Simulation summary

crystal & space group & case & measured & method & static dielectric constant ε$_{0}$ \\
\hline
zinc-blende aluminium phosphide & F$\bar{4}$3m & under uniaxial strain of +1.5% in the [001] direction & unstrained AlP (F-43m): static permittivity 9.8 (compilation) & LDA & 10.5 \\
tetragonal Mg1 O2 Zn1 & P$\bar{4}$m2 & -0.75% biaxial strain parallel to (001) & - & PBE & 7.7 \\